Simulation summary

formula & symmetry & method & result & experiment \\
\hline
NbV2 & P63/mmc, #194 & MACE-MPA-0 (machine-learned potential) & c44 63.76 GPa; Poisson's ratio (Hill) 0.334 & - \\
Ti3Au4 & I4/mmm, #139 & PET-OMat-S (machine-learned potential) & c44 81.43 GPa; Poisson's ratio (Hill) 0.325 & - \\
Cd2GeSiP4 & I-4, #82 & HSE06 & c44 56.04 GPa; Poisson's ratio (Hill) 0.276; longitudinal wave velocity of the polycrystalline aggregate 5.617 km/s; v_t (polycrystal) 3.126 km/s; elastic-constant Debye temperature T_D 370.9 K & - \\
CaSn2 & R-3m, #166 & PET-OMat-S (machine-learned potential) & c44 22.78 GPa; Poisson's ratio (Hill) 0.289 & - \\
ScInN2 & P3m1 & MACE-MPA-0 (machine-learned potential) & c44 54.48 GPa; Poisson's ratio (Hill) 0.329; longitudinal wave velocity of the polycrystalline aggregate 5.843 km/s; v_t (polycrystal) 2.949 km/s; elastic-constant Debye temperature T_D 398.2 K & - \\
Ni3B & I-4 & SevenNet-0 (machine-learned potential) & c44 66.43 GPa; Poisson's ratio (Hill) 0.392 & - \\
CdBeZnHgTe4 & I-4, #82 & SevenNet-l3i5 (machine-learned potential) & c44 23.11 GPa; maximum phonon frequency at Γ (simulation cell) 353.7 cm⁻¹; CdZn2HgTe4–CdBe2HgTe4 mixing energy (I-4 endmembers as reference) -1.558 meV/atom; Poisson's ratio (Hill) 0.327; longitudinal wave velocity of the polycrystalline aggregate 3.251 km/s; v_t (polycrystal) 1.649 km/s & - \\
AgCu7 & P4/mmm & PET-OMat-S (machine-learned potential) & c44 66.86 GPa; Poisson's ratio (Hill) 0.361; longitudinal wave velocity of the polycrystalline aggregate 4.521 km/s; v_t (polycrystal) 2.106 km/s; elastic-constant Debye temperature T_D 303.6 K & - \\
Y3Rh2AgIn3 & P-62m, #189 & PET-OMAD-S (machine-learned potential) & c44 47.56 GPa; Poisson's ratio (Hill) 0.347 & - \\
Hg4Ag4Pd & I4/mmm, #139 & MACE-MPA-0 (machine-learned potential) & c44 13.91 GPa; maximum phonon frequency at Γ (simulation cell) 121.7 cm⁻¹; Hg4Ag5–Hg4Pd5 mixing energy (I4/mmm endmembers as reference) -9.650 meV/atom; Poisson's ratio (Hill) 0.415; longitudinal wave velocity of the polycrystalline aggregate 2.588 km/s; v_t (polycrystal) 0.986 km/s & - \\
Cs2TaBr4I2 & I4/mmm, #139 & PBEsol & c44 8.32 GPa; maximum phonon frequency at Γ (simulation cell) 201.9 cm⁻¹; Poisson's ratio (Hill) 0.262; longitudinal wave velocity of the polycrystalline aggregate 1.978 km/s; v_t (polycrystal) 1.123 km/s; elastic-constant Debye temperature T_D 112.4 K & - \\
Ba2MgGa7 & P-4m2 & MACE-MPA-0 (machine-learned potential) & c44 36.10 GPa; Poisson's ratio (Hill) 0.235 & - \\
BaSrZr2O6 & I-42m, #121 & rigid-ion Morse (force field) & c44 77.80 GPa; Poisson's ratio (Hill) 0.244; longitudinal wave velocity of the polycrystalline aggregate 7.080 km/s; v_t (polycrystal) 4.121 km/s; elastic-constant Debye temperature T_D 558.0 K & - \\
HfNbInC & P-3m1, #164 & SevenNet-0 (machine-learned potential) & c44 36.72 GPa; Poisson's ratio (Hill) 0.353; longitudinal wave velocity of the polycrystalline aggregate 4.447 km/s; v_t (polycrystal) 2.121 km/s; elastic-constant Debye temperature T_D 276.0 K & - \\
CoMoAs2 & P63/mmc & MACE-MPA-0 (machine-learned potential) & c44 126.3 GPa; Poisson's ratio (Hill) 0.289; longitudinal wave velocity of the polycrystalline aggregate 5.967 km/s; v_t (polycrystal) 3.252 km/s; elastic-constant Debye temperature T_D 437.0 K & - \\
HfTaNb & P3m1 & PET-OMAD-S (machine-learned potential) & c44 36.53 GPa; Poisson's ratio (Hill) 0.395; longitudinal wave velocity of the polycrystalline aggregate 3.599 km/s; v_t (polycrystal) 1.498 km/s; elastic-constant Debye temperature T_D 190.0 K & HfTaNb (alloy, Im-3m): Debye temperature = 189 K (calorimetric, relaxation calorimetry) \\
V8Al & I4/mmm, #139 & MACE-MPA-0 (machine-learned potential) & c44 38.09 GPa; Poisson's ratio (Hill) 0.369; longitudinal wave velocity of the polycrystalline aggregate 6.032 km/s; v_t (polycrystal) 2.750 km/s; elastic-constant Debye temperature T_D 387.2 K & - \\
V2PdAg & C2/m & MACE-MPA-0 (machine-learned potential) & c44 88.33 GPa; Poisson's ratio (Hill) 0.336; longitudinal wave velocity of the polycrystalline aggregate 5.011 km/s; v_t (polycrystal) 2.488 km/s; elastic-constant Debye temperature T_D 337.7 K & - \\
MnFe5Ni6 & P4/mmm, #123 & PET-OMat-S (machine-learned potential) & c44 119.9 GPa; Poisson's ratio (Hill) 0.285 & - \\
Nb3W2Mo4 & P-3m1, #164 & PET-MAD-S 1.6 (machine-learned potential) & c44 80.13 GPa; Poisson's ratio (Hill) 0.300; longitudinal wave velocity of the polycrystalline aggregate 4.908 km/s; v_t (polycrystal) 2.625 km/s; elastic-constant Debye temperature T_D 343.0 K & - \\
CoPt2Ni3 & P3m1, #156 & EAM (force field) & c44 56.66 GPa; Poisson's ratio (Hill) 0.357; longitudinal wave velocity of the polycrystalline aggregate 4.338 km/s; v_t (polycrystal) 2.046 km/s; elastic-constant Debye temperature T_D 298.0 K & - \\
Ga7AlP4As4 & P3m1 & MACE-MPA-0+D3(BJ) (machine-learned potential) & c44 32.04 GPa; Poisson's ratio (Hill) 0.301; empirical-model Hv 5.753 GPa & - \\
La3RhPt2In3 & P-62m, #189 & MACE-MPA-0 (machine-learned potential) & c44 43.44 GPa; Poisson's ratio (Hill) 0.347; longitudinal wave velocity of the polycrystalline aggregate 3.515 km/s; v_t (polycrystal) 1.701 km/s; elastic-constant Debye temperature T_D 197.1 K & - \\
PdNi5 & P-62m, #189 & SevenNet-0 (machine-learned potential) & c44 60.92 GPa; Poisson's ratio (Hill) 0.353; longitudinal wave velocity of the polycrystalline aggregate 5.587 km/s; v_t (polycrystal) 2.660 km/s; elastic-constant Debye temperature T_D 393.4 K & - \\